First-principles data

ordered Si0.5Ge0.5 in P-4m2, As replacing Ge (next to 4 Si), 1 out of 32 by optB88-vdW (remark: doubtful: it includes the strain energy of another functional's geometry) -> ΔE_sub 0.53 eV
MgPt2Ga in I4/mmm, Cd replacing Mg, 1 out of 8 by mBEEF -> electronic DOS in a window of about ±0.4 eV centered on the Fermi energy 0.246 states/eV per atom
karrooite (MgTi2O5) in Cmcm, W substituting for Mg, 1 in 6 by SCAN+rVV10 (remark: doubtful: differences from other cells or methods may come from unequal k-meshes, smearings or other settings) -> largest on-site spin moment 1.351 μ_B
ordered Sc0.5Ga0.5N in R-3m, (10-10) slab, t_film = 4.5 Å by GAM -> E_vac − E_F 3.12 eV
SrZnCl4 in I4_1/a by SevenNet-0 (machine-learned potential) -> bulk modulus B 33 GPa
NiPS in Pca2_1, neutral S-on-P antisite, periodic cell with 24 atoms by BLYP -> electronic DOS in a window of about ±0.4 eV centered on the Fermi energy 0.582 states/eV per atom
In7HgP4As4 in P1, intermediate defect pair by r2SCAN-L (remark: doubtful: it includes the strain energy of another functional's geometry) -> energy of the pair relative to the two isolated defects 0.077 eV
WAl12 in Im-3, Be replacing Al, x_Be = 8.33% by DFT-LDA -> electronic DOS in a window of about ±0.4 eV centered on the Fermi energy 0.414 states/eV per atom
SrTaNO2 in I4cm by HSE -> bulk modulus B 142 GPa
Cd2HgO3 in Imm2, (010) surface, 5.4 Å film by SevenNet-0 (machine-learned potential) -> surface formation energy 0.62 J/m^2
CaC12 in P6/mmm, sheet, 2 layers by HSE06+D3(BJ) -> electronic DOS in a window of about ±0.2 eV centered on the Fermi energy 0.156 states/eV per atom
ErPd2Sn, (110)-oriented slab, about 9 Å thick, with lithium in place of the outermost erbium by r²SCAN -> largest on-site spin moment 2.853 μ_B
EuGe2-type barium silicide by r²SCAN -> volume per atom 25.5 Å³/atom [experimental value: volume 25.20 Å³/atom (diffraction)]
Pd3As in P1, neutral As-on-Pd antisite (14-fold site), Pd-rich limit, 32-atom supercell by PET-OMat-S (machine-learned potential) -> formation energy E_f 2.56 eV
CaLaPt4Sn2 in P-6m2 by r²SCAN -> lattice parameter along the a axis 4.571 Å, cell parameter along the c axis 9.393 Å
CaCu4Zn4 in I4/m, (101) slab, t_film = 15.1 Å by DFT-LDA -> E_vac − E_F 4.40 eV